PBEsol predicts that the (11-20) face of trigonal CaCd2P2 in P-3m1, trigonal (4.3 Å thick) has a surface energy of 0.78 J/m2.

PBEsol predicts that the (100) face of monoclinic ordered Ta0.5Nb0.5C in C2/m, monoclinic (11.1 Å thick) has a mean distance to the nearest neighbour of 2.160 Å, a distance between the film's outermost nuclei of 9.020 Å and a shortest distance between two atoms of 2.081 Å.

LDA gives a nanosheet of monoclinic ordered SnSSe0.5Te0.5 in Cm, monoclinic (thickness 1 layer) a calculated band gap of 0.00 eV.

Experimentally, AuSn4 (Aea2) has a volume of 24.84 Å³/atom (diffraction). PBEsol predicts that eta-AuSn4 in Ccce, orthorhombic has a volume of 24.9 Å³/atom.

PBE predicts that neutral V_N (site 4 of 4) in trigonal CrMoN2 in P3m1, trigonal (32-atom supercell, elemental reference states) (remark: doubtful: it includes the strain energy of another functional's geometry) has a defect formation energy of 0.98 eV.

PBE gives the (101) surface of tetragonal WSi2 in I4/mmm (14.9 Å film) a surface energy of 2.11 J/m2.

PBEsol predicts that Li_Cu (next to 8 Al and 3 Co) in trigonal CoNiCu2Al6 in P3m1, trigonal (1 in every 6 substituted) has a density of states within about 0.4 eV of the Fermi level of 0.243 states/eV per atom.

PBE predicts that the (111) face of fluorite CdF2 (6.3 Å thick) has a mean distance to the nearest neighbour of 2.374 Å, a distance between the film's outermost nuclei of 4.769 Å and a shortest distance between two atoms of 2.372 Å.

PBE gives Si substituting for Ga (site 2 of 2) in GaAl2N3 in Cm (1 in 6) a lattice constant a of 11.58 Å, a lattice constant b of 3.158 Å, a lattice constant c of 7.484 Å, a mean distance from the doped site to its 4 nearest neighbours of 1.793 Å and a change in volume per atom of 0.030 %.

r2SCAN+rVV10 predicts that a nanosheet of monoclinic ordered W0.5Mo0.5SSe in Pm, monoclinic (N = 2 layers) has a cleavage energy of 0.41 J/m2.

PBE+D3(BJ) gives Sb substituting for Te (site 2 of 2) in W3MoSe6Te2 in P3m1 (1 in 8) (remark: doubtful) a net spin moment of the cell of 0.498 μB and a largest spin moment on one atom of 0.056 μB.

r2SCAN predicts that neutral V_Cl in hexagonal LaCl3 in P63/m, hexagonal (24-atom simulation cell) has a net spin moment of the cell of 1 μB and a largest spin moment on one atom of 0.154 μB.

As measured, Fe (Im-3m) has a mean surface energy of 2.1 J/m² (generally measured just below the melting point). PBE gives the (111) face of alpha-Fe (4.9 Å thick) a surface energy of 2.75 J/m2.

In experiments on Al2O3 (corundum, R-3c), the formation enthalpy is -1675.7 kJ/mol (single crystal, 298.15 K, combustion calorimetry). SevenNet-l3i5+D3(BJ) (machine-learned potential) gives rhombohedral Al2O3 in R-3, rhombohedral an energy of formation of -3.03 eV/atom.

PBE predicts that a (110)-oriented film of LiI (thickness ~11 Å, Br replacing the outermost I atoms) has an ionization energy of 5.29 eV.

HSE06 predicts that the (001) face of monoclinic RbFeS2 in C2/c, monoclinic (4.8 Å thick) has a largest spin moment on one atom of 2.818 μB.

LDA predicts that the (100) face of monoclinic GaAlO3 in C2/m, monoclinic (11.5 Å thick) has an electron affinity of 3.79 eV.

PBE gives rhombohedral Zr2BC in R-3m, rhombohedral a volume of 13.8 Å³/atom.

PBE predicts that In_Sn (next to 2 Pb and 2 Sn) in orthorhombic Sn2PbSi in Pmm2, orthorhombic (In doping level: 25%) has a lattice constant a of 4.258 Å, a lattice constant b of 4.623 Å, a lattice constant c of 6.840 Å, a mean distance from the doped site to its 4 nearest neighbours of 2.907 Å and a change in volume per atom of -0.448 %.

PBE predicts that a (10-10)-oriented film of GaAs (roughly 10 angstroms thick) has a calculated band gap of 1.09 eV.

PBEsol gives the (10-11) face of hexagonal close-packed Rh (8.2 Å thick) a surface energy of 2.54 J/m2.

PBE0@PBE gives trigonal Al2InGa9Se12 in P31m, trigonal a calculated band gap of 2.45 eV.

PBE gives the (11-20) surface of Si2CGe in P3m1 (5.1 Å film) (remark: doubtful: it includes the strain energy of another functional's geometry) a surface energy of 0.57 J/m2.

PET-MAD-S 1.6 (machine-learned potential) gives WMoN2 in P63/mmc a shear modulus (Hill average) of 169.4 GPa, a Young's modulus (Hill average) of 427.5 GPa, an elastic constant C11 of 489.6 GPa, an elastic constant C12 of 215.7 GPa, an elastic constant C13 of 171.3 GPa and an elastic constant C33 of 596.7 GPa.

PBE gives a neutral La-on-Cu antisite in delafossite LaCuO2 in R-3m (32-atom cell) (remark: doubtful) a net spin moment of the cell of 0.214 μB and a largest spin moment on one atom of 0.012 μB.

PBEsol predicts that the (010) surface of Ge3Si2C in Cm (5.4 Å film) has a density of states within about 0.2 eV of the Fermi level of 0.400 states/eV per atom.

Experiment gives SrCu2O2 (I41/amd) a band gap of 3.2 eV (p-type). PBEsol0 gives N_O in tetragonal SrCu2O2 in I41/amd, tetragonal (N doping level: 25%) (remark: doubtful) a calculated widest gap near the Fermi level of 1.447 eV.

PBE gives trigonal CrFeTe2 in P3m1, trigonal an energy of formation of 0.02 eV/atom.

PBE+D3 predicts that the (001) face of B1 CaSe (14.7 Å thick) has an ionization energy of 4.88 eV.

PET-OMat-S (machine-learned potential) gives orthorhombic Si5C in Imm2, orthorhombic a volume of 16.5 Å³/atom.

PBEsol gives neutral Ti_Zr in orthorhombic HfZrTiN3 in Imm2, orthorhombic (30-atom simulation cell) a mean outward shift of the defect site's first shell of neighbours of -0.051 Å and a largest shift of a host atom of 0.060 Å.

PBE gives a (001)-oriented film of HfC (roughly 9 angstroms thick) a lattice constant a of 3.286 Å, a mean distance to the nearest neighbour of 2.273 Å and a height between the outermost atoms of 6.977 Å.